Simulation summary

formula  symmetry  system  functional  remark  result  observed
WNb  No. 141  -  PBEsol  -  average DOS within approximately ±0.4 eV of the Fermi level 0.697 states/eV per atom  -
Mn2FeCo  P4/mmm  -  revPBE  -  DOS at the Fermi level 0.803 states/eV per atom; ⟨v_F⟩ 2.600 10⁵ m/s; spin polarization P close to the Fermi level 80.30 %; highest spin moment of any atom 2.635 μB  -
zinc blende PbSe  -  -  PBE+U  doubtful: the cell is unstable against strain in DFT  elastic stiffness coefficient c11 34.30 GPa; elastic stiffness coefficient c12 30.28 GPa; elastic stiffness coefficient c44 -4.91 GPa  -
Sr2ZrTiO6  Amm2  -  r²SCAN  doubtful  effective mass of electrons 3.16 m0  -
Nb2O5  No. 65  +1.2% strain applied along the [100] axis  revPBE  doubtful: it includes the strain energy of another functional's geometry  strain-induced change in total energy -1.399 meV atom⁻¹  -
Ba2ZrTiO6  P4/mmm  +3% uniaxial strain along [110]  PBEsol  -  average Poisson strain -0.657 %  -
Ca2RhNiIn2  P21/m  -  PBE  -  lattice constant a 7.277 Å; lattice parameter b 4.364 Å; lattice parameter c 8.246 Å; angle β between the conventional lattice vectors a and c 90.30 °  -
1T-VS2  P-3m1  on the lattice of PtS2  PBE+D3(BJ)  -  avg. NN distance r_NN 2.406 Å; V-site bond length averaged over the 6 nearest neighbours 2.406 Å  -
CaCdAsI  Pmm2  -  MACE-MPA-0 (machine-learned potential)  without LO-TO splitting  top zone-centre optical mode 249 1/cm  -
InS  No. 12  fixed InSe cell  vdW-DF-cx  -  calculated minimum direct energy gap 1.112 eV  unstrained InS (β, orthorhombic): smallest direct gap 2.58 eV
MoSeTe  No. 160  under biaxial strain of +1% in the (0001) plane  PBE+D3(BJ)  -  lattice constant a 3.424 Å; lattice parameter c 19.54 Å; volumetric mass density 7.597 g/cm3; avg. NN distance r_NN 2.600 Å; shortest Te–X distance (X in the first shell) 2.709 Å; maximum first-shell bond length around tellurium 2.709 Å  -
Mg2Ca2Li2O5  No. 164  -  PBE  -  formation energy per atom -2.52 eV per atom  -
AuCoMg  No. 38  external pressure of 5 GPa  PBE  -  DOS at the Fermi level 0.719 states/eV per atom; spin polarization P close to the Fermi level -51.88 %; highest spin moment of any atom 1.555 μB  -
ZrCaGe2Si2  No. 44  -  PET-MAD-S 1.6 (machine-learned potential)  -  formation energy per atom -0.33 eV per atom  -
GaInS2  -  2D form  PBE  -  mean in-plane stiffness (2D Young's modulus) 61.77 N/m  -
chalcopyrite GaAgS2  No. 122  (001) biaxial strain, ε_∥ = +2%, ε_⊥ = 0  PW91  -  calculated minimum direct energy gap 1.075 eV  unstrained GaAgS2 (chalcopyrite, I-42d): band gap 2.73 eV (300 K)
Ba2Sb  No. 139  -  PET-OMAD-S (machine-learned potential)  -  bulk modulus 25 GPa  -
cubic CdF2  -  under biaxial strain of -2% in the (111) plane  PBE  without LO-TO splitting  top zone-centre optical mode 293 1/cm  unstrained CdF2 (Fm-3m): highest zone-centre phonon 315 cm⁻¹ (300 K, Raman scattering)
Mn2Ni4ZnGe  C2/m  +2.4% uniaxial strain along [001], other dimensions held  PBEsol  -  average DOS within approximately ±0.2 eV of the Fermi level 0.512 states/eV per atom; spin polarization P close to the Fermi level -3.08 %; highest spin moment of any atom 3.260 μB; strain-induced change in total energy 4.766 meV atom⁻¹; applied uniaxial stress (σ > 0 for tension) 5.470 GPa  -
LiAsO3  R-3c  +0.5% biaxial strain in the (0001) plane  PBEsol  -  lattice constant a 5.141 Å; lattice parameter c 14.55 Å; volumetric mass density 3.886 g/cm3; avg. NN distance r_NN 1.757 Å; shortest Li–X distance (X in the first shell) 2.119 Å; maximum first-shell bond length around lithium 2.119 Å  unstrained LiAsO3 (C2/c): density 3.66 g/cm³ (single crystal, pycnometry)
ZrCdO2Br2  No. 99  external pressure of 2 GPa  r2SCAN+rVV10  -  average volume per atom 18.0 Å^3/atom  -
FeNa2Ge2O6  No. 43  -  PBE+U  -  average volume per atom 14.7 Å^3/atom  -
GaScYN3  No. 65  -  PET-OMat-S (machine-learned potential)  -  lowest zone-center optical phonon frequency (negative if imaginary) -200.0 1/cm  -
W4S7Te  P3m1  -  LDA  doubtful: it includes the strain energy of another functional's geometry  formation energy per atom -0.93 eV per atom  -
BiInNi3  No. 187  -  MACE-MPA-0 (machine-learned potential)  -  bulk modulus 99 GPa  -
PdPtSi2  No. 31  (100) biaxial strain, ε_∥ = +2.4%, ε_⊥ = 0  PBE  -  average DOS within approximately ±0.2 eV of the Fermi level 0.271 states/eV per atom; strain-induced change in total energy 19.07 meV atom⁻¹; mean biaxial stress (tension positive) 7.510 GPa  -
c-Si  -  -  PBEsol  without LO-TO splitting  top zone-centre optical mode 509 1/cm  highest zone-centre phonon 520 cm⁻¹ (Raman scattering)
CoGe2NiSi4  Pm  -  PBE  -  average DOS within approximately ±0.2 eV of the Fermi level 0.387 states/eV per atom  -
ZrAs2  Pnma  +3% biaxial strain in the (100) plane  PBE  -  average DOS within approximately ±0.4 eV of the Fermi level 0.224 states/eV per atom; strain-induced change in total energy 21.56 meV atom⁻¹; mean biaxial stress (tension positive) 5.519 GPa  -
MoWGe2Si2  No. 8  (010) biaxial strain, ε_∥ = +2.4%, ε_⊥ = 0  PET-OMAD-S (machine-learned potential)  -  strain-induced change in total energy 22.83 meV atom⁻¹; mean biaxial stress (tension positive) 10.17 GPa  -
Ge3N4  I-43d  -  LDA  doubtful: it includes the strain energy of another functional's geometry  formation energy per atom -0.41 eV per atom  Ge3N4 (phase not stated): formation enthalpy -61.9 kJ/mol (298 K)
CuBr-IV  P4/nmm  -  HSE06  -  calculated E_gap 2.44 eV  CuBr (cubic, F-43m): band gap 2.94 eV (300 K, direct)